First-principles data

PET-OMAD-S (machine-learned potential) run on In3P2As (C2), (100) surface, 18.9 Å film finished: surface energy per unit area = 0.61 J/m2
DFT-r2SCAN run on ordered Ta0.75Nb0.25Ru3 (Im-3m) finished: computed energy band gap = 0.00 eV
DFT-PBEsol run on AgDySn (P63mc), (10-10)-oriented surface, 4.1 Å thick layer (remark: doubtful) finished: density of states within about 0.2 eV of the Fermi energy = 3.311 states/eV per atom
DFT-r2SCAN run on PbSe (P-3m1), neutral Se on the Pb site, 36-site supercell (remark: doubtful: the cell's symmetry or starting geometry may have kept it from a lower structure) finished: mean radial displacement of the defect's first coordination shell (positive outward) = 0.052 Å, largest displacement of a host atom = 0.204 Å
HISS run on Ga3In4Sb7 (Imm2) finished: computed max. energy gap near EF = 0.763 eV, computed energy separation between the highest filled and lowest empty states = 0.763 eV
LAK run on W6PdIr (Pm-3) finished: E_form = 0.15 eV/atom
vdW-DF3-opt1 run on Al5Co4Ir (P4/mmm), (110)-oriented surface, 8.1 Å thick layer (remark: doubtful) finished: density of states within about 0.2 eV of the Fermi energy = 0.677 states/eV per atom
DFT-r2SCAN run on Hf2Ni2Si3Zr (C2/m), Ga-for-Si substitution (next to 1 Hf, 3 Ni, 1 Si and 4 Zr), 8.33% Ga doping finished: density of states within about 0.4 eV of the Fermi energy = 0.519 states/eV per atom
DFT-HSE06 run on G-phase Al12Mn, vanadium-for-Mn substitution, 1 of 4 replaced (remark: doubtful: it includes the strain energy of another functional's geometry) finished: substitution energy E_sub = -1.78 eV
DFT-r2SCAN run on ordered AgIn0.5Ga0.5SeTe (C2), (100)-oriented surface, 15.6 Å thick layer finished: surface energy per unit area = 0.55 J/m2
r²SCAN+rVV10 run on CrCsSe2 (R-3m), neutral Se vacancy, 52-site supercell finished: M_tot per cell = 41 μB, highest spin magnetic moment among all atomic sites = 3.487 μB
DFT-HSE06 run on Cl2CsFHg (P21/m), (010)-oriented surface, 9.0 Å thick layer (remark: doubtful: the cells may differ in a second way, such as a distortion that only some of them made, so their differences needn't come from the stated change) finished: ionization potential = 6.90 eV
HSE03 run on Br2Cl4Cs2S (I4/mmm), (101)-oriented surface, 11.9 Å thick layer finished: computed minimum direct band gap = 2.768 eV
DFT-HSE06 run on NiO (Fm-3m) (remark: not the ground state) finished: computed max. energy gap near EF = 3.064 eV, computed energy separation between the highest filled and lowest empty states = 3.064 eV, highest spin magnetic moment among all atomic sites = 1.757 μB; vs experiment: band gap = 4.2 eV (probably from optical gap), ordered moment = 1.77 μB (for Ni)
DFT-HSE06 run on Sb2SnTe4 (R-3m), Pt-for-Sb substitution, 1 of 8 replaced finished: computed energy separation between the highest filled and lowest empty states = 0.000 eV
r²SCAN+rVV10 run on 1T-Se2Ti (P-3m1), Mo-for-Ti substitution, 1 of 9 replaced finished: substitution energy E_sub = 2.61 eV
DFT-PBEsol run on ordered Zr0.5Ti0.5Ag4 (C2/m) (remark: doubtful: it relaxed to a cell whose proportions differ from the given one's by over 8%) finished: E_form = -0.02 eV/atom
DFT-HSE06 run on FeNbP (Pnma) finished: density of states within about 0.4 eV of the Fermi energy = 0.225 states/eV per atom
MVS run on ordered Mg0.375Cd0.25Zn0.375O (Cm) finished: computed max. energy gap near EF = 1.258 eV, computed energy separation between the highest filled and lowest empty states = 1.258 eV
MACE-MPA-0 (machine-learned potential) run on Sc4Os7Ge6 (Im-3m), Ta substituting for Sc, 1 in 8 finished: substitution energy E_sub = 0.86 eV
PET-MAD-S 1.6 (machine-learned potential) run on Nb3V (Fm-3m) finished: E_form = 0.03 eV/atom
DFT-r2SCAN run on GeNaP (R3m), neutral P vacancy, 48-site supercell (remark: doubtful) finished: computed max. energy gap near EF = 0.320 eV
PET-MAD-S 1.6 (machine-learned potential) run on Y2Sb (I4/mmm), Ge substituting for Sb, 1 in 10 finished: substitution energy E_sub = 0.59 eV
vdW-DF-cx run on CuBiO3 (Pnma), (100) surface, 9.9 Å film (remark: doubtful: it includes the strain energy of another functional's geometry) finished: surface energy per unit area = 0.78 J/m2
DFT-r2SCAN run on FeGeMn (Pmmn), Os-for-Fe substitution, 1 of 8 replaced finished: a = 3.241 Å, lattice parameter b = 3.889 Å, lattice parameter c = 6.564 Å, doped-site bond distance d_avg, averaged over the 10 nearest neighbours = 2.608 Å, ΔV_atom/V_atom = 3.095 %
DFT-HSE06 run on CsI3Pb (Cmcm), neutral Cs vacancy, pure-element reservoirs, 30-atom supercell (remark: doubtful: it includes the strain energy of another functional's geometry) finished: energy of formation = 4.40 eV
DFT-HSE06 run on InGa6As7 (R3m), neutral Ga vacancy (site 1 of 6), 42-atom cell finished: computed max. energy gap near EF = 0.239 eV, computed energy separation between the highest filled and lowest empty states = 0.000 eV, M_tot per cell = 1 μB, highest spin magnetic moment among all atomic sites = 0.223 μB
DFT-r2SCAN run on InPd2Zr, (110) thin film, ~9 Å thick finished: density of states within about 0.2 eV of the Fermi energy = 0.631 states/eV per atom
MS1 run on Nb2Pt (I4/mcm), (101)-oriented surface, 12.0 Å thick layer (remark: doubtful: it includes the strain energy of another functional's geometry) finished: surface energy per unit area = 2.59 J/m2
PBEsol+D3(BJ) run on AgAlS2 (P3m1) finished: computed max. energy gap near EF = 1.670 eV, computed energy separation between the highest filled and lowest empty states = 1.670 eV; vs experiment: AgAlS2 (I-42d): band gap = 3.13 eV (single crystal, room-temperature gap)
DFT-r2SCAN run on C8Ta5Zr3 (Cm), neutral Zr on the Ta site (site 3 of 5), 48-site supercell finished: mean radial displacement of the defect's first coordination shell (positive outward) = 0.051 Å, largest displacement of a host atom = 0.056 Å
DFT-r2SCAN run on In3Sc2 (P4/m), neutral In vacancy (next to 4 In and 8 Sc), 30-site supercell finished: density of states within about 0.4 eV of the Fermi energy = 0.699 states/eV per atom